Computed values

According to DFT-PBEsol, the (110) surface of Co2ZnGe (P4/mmm) (4.0 Å film) has a magnetization M of 0.4 μB per atom.

According to HISS, IrCo7Ni2(110) surface (C2/m) (9.8 Å thick film) has a magnetization M of 1.7 μB per atom.

According to hybrid DFT (HSE06), FeCr2Se4 (C2/m) has a magnetization M of 1.4 μB per atom.

According to DFT-PBEsol, TaMnNi6 (P4/mmm) has a magnetization M of 0.5 μB per atom.

At the WC level, CoAg2Cu3 (P-3m1) shows a magnetization M of 0.3 μB per atom.

At the r²SCAN+rVV10 level, inverse Heusler Fe2CoSi (F-43m) shows a magnetization M of 1.3 μB per atom. As measured, it has a saturation moment per atom of 1.248 μB (inverse Heusler Xa (Hg2CuTi type)).

According to DFT (r2SCAN), a (10-11) slab of Mn3Sn2 (~9 Å thick, outermost Sn replaced by Ga) (remark: doubtful: the result may owe much to the strain of another method's geometry) has a magnetization M of 1.7 μB per atom.

According to hybrid DFT (HSE06), Fe5Al3 (Cmmm) has a magnetization M of 1.6 μB per atom.

At the HISS level, orthorhombic perovskite CaVO3(100) surface (10.6 Å thick film) shows a magnetization M of 0.2 μB per atom.

At the DFT-PBEsol level, CrAl3(0001) surface (P6_3/mmc) (4.5 Å thick film) shows a magnetization M of 0.5 μB per atom.

According to DFT-PBEsol, plutonium monosulfide (Fm-3m) has a magnetization M of 2.7 μB per atom.

According to DFT (LDA), the (101) surface of CeCoSb2 (P4/nmm) (7.8 Å film) has a magnetization M of 0.1 μB per atom.

According to DFT (r2SCAN), Ru2Co2CuAl5(101) surface (P4/mmm) (11.6 Å thick film) has a magnetization M of 0.2 μB per atom.

At the DFT-PBEsol level, Fe2Co3Pt2 (C2/m) shows a magnetization M of 1.6 μB per atom.

According to hybrid DFT (HSE06), the (100) surface of UAsS (P4/nmm) (3.8 Å film) has a magnetization M of 0.7 μB per atom.

At the DFT (r2SCAN) level, B20 manganese monosilicide(001) surface (8.9 Å thick film) shows a magnetization M of 1.0 μB per atom.

At the DFT-PBEsol level, MnFe2Ni(11-20) surface (P-6m2) (7.3 Å thick film) (remark: doubtful) shows a magnetization M of 1.0 μB per atom.

According to DFT (r2SCAN), ilmenite-type sodium manganese trichloride has a magnetization M of 1.0 μB per atom.

According to DFT-PBEsol, the (010) surface of MnFe3Co2 (Cmmm) (6.0 Å film) has a magnetization M of 2.0 μB per atom.

At the DFT (r2SCAN) level, NaCl-type dysprosium monosulfide (remark: not the ground state) shows a magnetization M of 2.2 μB per atom.

At the DFT (LDA) level, NiAlS2(110) surface (I-42d) (5.5 Å thick film) shows a magnetization M of 0.2 μB per atom.

At the DFT-PBEsol level, Heusler Ni2MnSn (Fm-3m) shows a magnetization M of 1.0 μB per atom. When it is measured, the saturation moment per atom is 1.05 μB (L2_1 Heusler).

At the optB86b-vdW+SOC level, Co3Al4(10-11) surface (R-3m) (3.4 Å thick film) shows a magnetization M of 0.3 μB per atom.

According to DFT (LDA), L12 Mn3Sb(111) surface (6.5 Å thick film) has a magnetization M of 2.2 μB per atom.

According to SOGGA, Rh3Co5 (I-4m2) has a magnetization M of 1.3 μB per atom.

According to HSEsol, Ni2MnFe (C2) has a magnetization M of 2.1 μB per atom.

According to DFT (r2SCAN), Fe5Sb4 (Imm2) has a magnetization M of 1.3 μB per atom.

At the r²SCAN+rVV10 level, Mn4Co3Ni(100) surface (I4/mmm) (10.0 Å thick film) shows a magnetization M of 2.5 μB per atom.

According to DFT (r2SCAN), IrNi2Pd3 (Amm2) has a magnetization M of 0.6 μB per atom.

According to DFT (r2SCAN), the (10-10) surface of Rb2LiCrI6 (P-3m1) (20.5 Å film) has a magnetization M of 0.3 μB per atom.

According to DFT-PBEsol, PdNiCu(110) surface (I4mm) (7.5 Å thick film) has a magnetization M of 0.3 μB per atom.

At the DFT (r2SCAN) level, the (010) surface of Sc6IrCo5 (Cmmm) (13.1 Å film) shows a magnetization M of 0.2 μB per atom.